| Formula | Symmetry | System | Method | Remark | Result | experiment |
|---|---|---|---|---|---|---|
| tetragonal GaN (gallium(III) nitride) | P4$_{2}$/mnm | T = 600 K | r²SCAN | - | lattice contribution to the thermal conductivity 62 W m-1 K-1; isotopically pure lattice thermal conductivity 64 W m-1 K-1; lattice thermal conductivity at a grain size of 100 nm 23 W m-1 K-1; lattice thermal diffusivity α$_{L}$ 20 mm²/s; heat capacity at constant volume (C$_{v}$) 3.15 MJ/(m³ K); heat-capacity-weighted mean anharmonic linewidth relative to frequency (%) 1.3 | - |
| tetragonal AgBO$_{4}$Zn$_{2}$ | I$\bar{4}$2m | T = 300 K | r²SCAN | - | lattice contribution to the thermal conductivity 6.6 W m-1 K-1; isotopically pure lattice thermal conductivity 6.8 W m-1 K-1; lattice thermal conductivity at a grain size of 100 nm 4.4 W m-1 K-1; lattice thermal diffusivity α$_{L}$ 2.3 mm²/s; heat capacity at constant volume (C$_{v}$) 2.87 MJ/(m³ K); heat-capacity-weighted mean anharmonic linewidth relative to frequency (%) 2.0 | - |
| trigonal HfN$_{2}$Zn | P3m1 | T = 300 K | r²SCAN | - | lattice thermal conductivity along the a axis 9.5 W m-1 K-1; κ$_{L}$,b 9.5 W m-1 K-1; κ$_{L}$ along c 7.0 W m-1 K-1 | - |
| Hf3N4 | C2/m | at 300 K | r²SCAN | - | lattice contribution to the thermal conductivity 13 W m-1 K-1; isotopically pure lattice thermal conductivity 13 W m-1 K-1; lattice thermal conductivity at a grain size of 100 nm 8.2 W m-1 K-1; lattice thermal diffusivity α$_{L}$ 5.4 mm²/s; heat capacity at constant volume (C$_{v}$) 2.39 MJ/(m³ K); heat-capacity-weighted mean anharmonic linewidth relative to frequency (%) 1.5 | - |
| PbCl2-type BaBrCl | Pnma | at 300 K | r2SCAN+rVV10 | - | lattice contribution to the thermal conductivity 0.73 W m-1 K-1; isotopically pure lattice thermal conductivity 0.73 W m-1 K-1; lattice thermal conductivity at a grain size of 100 nm 0.65 W m-1 K-1; lattice thermal diffusivity α$_{L}$ 0.58 mm²/s; heat capacity at constant volume (C$_{v}$) 1.25 MJ/(m³ K); heat-capacity-weighted mean anharmonic linewidth relative to frequency (%) 6.4 | - |
| SrCo2V2O8 | I41cd | at 300 K | r2SCAN+U | - | lattice thermal conductivity along the a axis 1.5 W m-1 K-1; κ$_{L}$,b 1.5 W m-1 K-1; κ$_{L}$ along c 2.0 W m-1 K-1 | - |
| hexagonal AsBCa$_{3}$O$_{3}$ | P6$_{3}$/mmc | T = 600 K | r²SCAN | - | lattice contribution to the thermal conductivity 1.7 W m-1 K-1; isotopically pure lattice thermal conductivity 1.7 W m-1 K-1; lattice thermal conductivity at a grain size of 100 nm 1.5 W m-1 K-1; lattice thermal diffusivity α$_{L}$ 0.76 mm²/s; heat capacity at constant volume (C$_{v}$) 2.22 MJ/(m³ K); heat-capacity-weighted mean anharmonic linewidth relative to frequency (%) 6.6 | - |
| tetragonal AgAl$_{5}$Te$_{8}$ | P$\bar{4}$2m | T = 300 K | r2SCAN+rVV10 | - | lattice thermal conductivity along the a axis 3.5 W m-1 K-1; κ$_{L}$,b 3.5 W m-1 K-1; κ$_{L}$ along c 1.1 W m-1 K-1 | - |
| tetragonal Hf$_{2}$NiRuSb$_{2}$ | I$\bar{4}$2d | T = 300 K | r²SCAN | - | lattice contribution to the thermal conductivity 12 W m-1 K-1; isotopically pure lattice thermal conductivity 12 W m-1 K-1; lattice thermal conductivity at a grain size of 100 nm 6.4 W m-1 K-1; lattice thermal diffusivity α$_{L}$ 5.8 mm²/s; heat capacity at constant volume (C$_{v}$) 2.00 MJ/(m³ K); heat-capacity-weighted mean anharmonic linewidth relative to frequency (%) 0.55 | - |
| monoclinic BaMn$_{3}$O$_{14}$P$_{4}$ | P2$_{1}$/c | T = 300 K | r2SCAN+U | - | lattice thermal conductivity along the a axis 2.4 W m-1 K-1; κ$_{L}$,b 1.9 W m-1 K-1; κ$_{L}$ along c 2.3 W m-1 K-1 | - |
| orthorhombic AgCrO$_{4}$Pd | Imma | T = 300 K | r2SCAN+U | - | lattice contribution to the thermal conductivity 6.6 W m-1 K-1; isotopically pure lattice thermal conductivity 6.7 W m-1 K-1; lattice thermal conductivity at a grain size of 100 nm 4.8 W m-1 K-1; lattice thermal diffusivity α$_{L}$ 2.5 mm²/s; heat capacity at constant volume (C$_{v}$) 2.67 MJ/(m³ K); heat-capacity-weighted mean anharmonic linewidth relative to frequency (%) 1.2 | - |
| Ba5Sb4 | Cmce | at 300 K | r2SCAN+rVV10 | - | lattice contribution to the thermal conductivity 0.96 W m-1 K-1; isotopically pure lattice thermal conductivity 0.96 W m-1 K-1; lattice thermal conductivity at a grain size of 100 nm 0.76 W m-1 K-1; lattice thermal diffusivity α$_{L}$ 0.96 mm²/s; heat capacity at constant volume (C$_{v}$) 1.00 MJ/(m³ K); heat-capacity-weighted mean anharmonic linewidth relative to frequency (%) 2.0 | - |
| orthorhombic AlVO$_{4}$ (aluminium vanadate) | Cmcm | T = 300 K | r²SCAN | - | lattice contribution to the thermal conductivity 22 W m-1 K-1; isotopically pure lattice thermal conductivity 22 W m-1 K-1; lattice thermal conductivity at a grain size of 100 nm 14 W m-1 K-1; lattice thermal diffusivity α$_{L}$ 8.5 mm²/s; heat capacity at constant volume (C$_{v}$) 2.62 MJ/(m³ K); heat-capacity-weighted mean anharmonic linewidth relative to frequency (%) 0.94 | - |
| orthorhombic BMnO$_{4}$Sr | Pnma | T = 300 K | r2SCAN+U | - | lattice thermal conductivity along the a axis 2.8 W m-1 K-1; κ$_{L}$,b 3.8 W m-1 K-1; κ$_{L}$ along c 3.1 W m-1 K-1 | - |
| rhombohedral Mg$_{3}$V$_{2}$O$_{8}$ (magnesium orthovanadate) | R$\bar{3}$m | T = 300 K | r²SCAN | - | lattice thermal conductivity along the a axis 8.7 W m-1 K-1; κ$_{L}$,b 8.7 W m-1 K-1; κ$_{L}$ along c 10 W m-1 K-1 | - |
| rhombohedral AlSeSi | R$\bar{3}$m | T = 300 K | r2SCAN+rVV10 | - | lattice thermal conductivity along the a axis 40 W m-1 K-1; κ$_{L}$,b 40 W m-1 K-1; κ$_{L}$ along c 2.4 W m-1 K-1 | - |
| rhombohedral MnPSe$_{3}$ (manganese phosphorus triselenide) | R$\bar{3}$ | T = 300 K | r2SCAN+rVV10 | - | lattice contribution to the thermal conductivity 3.1 W m-1 K-1; isotopically pure lattice thermal conductivity 3.1 W m-1 K-1; lattice thermal conductivity at a grain size of 100 nm 2.1 W m-1 K-1; lattice thermal diffusivity α$_{L}$ 1.9 mm²/s; heat capacity at constant volume (C$_{v}$) 1.62 MJ/(m³ K); heat-capacity-weighted mean anharmonic linewidth relative to frequency (%) 1.7 | thermal conductivity 7 W/(m K) (single crystal, in the basal plane, 295 K, steady-state heater and two thermocouples) |
| trigonal MnS$_{14}$Sn$_{2}$Y$_{6}$ | P3 | T = 300 K | r²SCAN | - | lattice thermal conductivity along the a axis 1.1 W m-1 K-1; κ$_{L}$,b 1.1 W m-1 K-1; κ$_{L}$ along c 1.3 W m-1 K-1 | - |
| monoclinic CaO$_{6}$Sr$_{2}$W | P2$_{1}$/c | T = 600 K | r²SCAN | - | lattice thermal conductivity along the a axis 1.6 W m-1 K-1; κ$_{L}$,b 1.5 W m-1 K-1; κ$_{L}$ along c 1.6 W m-1 K-1 | - |
| orthorhombic CoIrO$_{8}$Sc$_{2}$ | Cmmm | T = 300 K | r2SCAN+U | - | lattice thermal conductivity along the a axis 10 W m-1 K-1; κ$_{L}$,b 8.5 W m-1 K-1; κ$_{L}$ along c 9.1 W m-1 K-1 | - |
| rhombohedral F$_{6}$MoV | R$\bar{3}$ | T = 600 K | r2SCAN+U | - | lattice thermal conductivity along the a axis 4.1 W m-1 K-1; κ$_{L}$,b 4.1 W m-1 K-1; κ$_{L}$ along c 5.8 W m-1 K-1 | - |
| orthorhombic CoCO$_{3}$ (cobalt(II) carbonate) | Pnma | T = 300 K | r2SCAN+U | - | lattice contribution to the thermal conductivity 6.6 W m-1 K-1; isotopically pure lattice thermal conductivity 6.6 W m-1 K-1; lattice thermal conductivity at a grain size of 100 nm 5.0 W m-1 K-1; lattice thermal diffusivity α$_{L}$ 2.5 mm²/s; heat capacity at constant volume (C$_{v}$) 2.66 MJ/(m³ K); heat-capacity-weighted mean anharmonic linewidth relative to frequency (%) 1.8 | - |
| monoclinic Mg$_{4}$O$_{5}$Zn | C2/m | T = 300 K | r²SCAN | - | lattice thermal conductivity along the a axis 16 W m-1 K-1; κ$_{L}$,b 21 W m-1 K-1; κ$_{L}$ along c 14 W m-1 K-1 | - |
| V4O7F5 | P1 | at 600 K | r2SCAN+U | - | lattice contribution to the thermal conductivity 2.2 W m-1 K-1; isotopically pure lattice thermal conductivity 2.2 W m-1 K-1; lattice thermal conductivity at a grain size of 100 nm 2.2 W m-1 K-1; lattice thermal diffusivity α$_{L}$ 0.73 mm²/s; heat capacity at constant volume (C$_{v}$) 3.06 MJ/(m³ K); heat-capacity-weighted mean anharmonic linewidth relative to frequency (%) 5.9 | - |
| tetragonal Cd$_{4}$MgS$_{5}$ | I$\bar{4}$ | T = 300 K | r2SCAN+rVV10 | - | lattice thermal conductivity along the a axis 7.2 W m-1 K-1; κ$_{L}$,b 7.2 W m-1 K-1; κ$_{L}$ along c 5.8 W m-1 K-1 | - |
| orthorhombic Sr2Ge | Pnma | at 300 K | r²SCAN | - | lattice contribution to the thermal conductivity 1.2 W m-1 K-1; isotopically pure lattice thermal conductivity 1.2 W m-1 K-1; lattice thermal conductivity at a grain size of 100 nm 1.0 W m-1 K-1; lattice thermal diffusivity α$_{L}$ 1.0 mm²/s; heat capacity at constant volume (C$_{v}$) 1.20 MJ/(m³ K); heat-capacity-weighted mean anharmonic linewidth relative to frequency (%) 2.6 | - |
| SrI2-type europium diiodide | - | T = 300 K | r2SCAN+rVV10 | - | lattice thermal conductivity along the a axis 0.68 W m-1 K-1; κ$_{L}$,b 0.47 W m-1 K-1; κ$_{L}$ along c 0.82 W m-1 K-1 | - |
| B-niobium(V) oxide | - | T = 600 K | r²SCAN | - | lattice thermal conductivity along the a axis 3.7 W m-1 K-1; κ$_{L}$,b 3.8 W m-1 K-1; κ$_{L}$ along c 4.3 W m-1 K-1 | - |
| orthorhombic perovskite strontium stannate | Pnma | T = 300 K | r²SCAN | - | lattice contribution to the thermal conductivity 4.9 W m-1 K-1; isotopically pure lattice thermal conductivity 4.9 W m-1 K-1; lattice thermal conductivity at a grain size of 100 nm 3.5 W m-1 K-1; lattice thermal diffusivity α$_{L}$ 1.9 mm²/s; heat capacity at constant volume (C$_{v}$) 2.53 MJ/(m³ K); heat-capacity-weighted mean anharmonic linewidth relative to frequency (%) 2.7 | thermal conductivity 4.5 W/(m K) (polycrystal, 295 K) |
| orthorhombic dicalcium silicide | - | T = 300 K | r²SCAN | - | lattice contribution to the thermal conductivity 2.4 W m-1 K-1; isotopically pure lattice thermal conductivity 2.5 W m-1 K-1; lattice thermal conductivity at a grain size of 100 nm 2.0 W m-1 K-1; lattice thermal diffusivity α$_{L}$ 1.7 mm²/s; heat capacity at constant volume (C$_{v}$) 1.41 MJ/(m³ K); heat-capacity-weighted mean anharmonic linewidth relative to frequency (%) 2.2 | - |
| monoclinic CrMnSe$_{4}$V | Cm | T = 600 K | r²SCAN | metallic, and in good metals electrons carry most of the heat; the lattice part leaves out scattering by electrons, so may be too high | lattice thermal conductivity along the a axis 1.6 W m-1 K-1; κ$_{L}$,b 1.9 W m-1 K-1; κ$_{L}$ along c 1.4 W m-1 K-1 | - |
| tetragonal Ir$_{5}$Sb$_{5}$Ta$_{4}$ | I$\bar{4}$ | T = 600 K | r²SCAN | - | lattice thermal conductivity along the a axis 6.0 W m-1 K-1; κ$_{L}$,b 6.0 W m-1 K-1; κ$_{L}$ along c 6.3 W m-1 K-1 | - |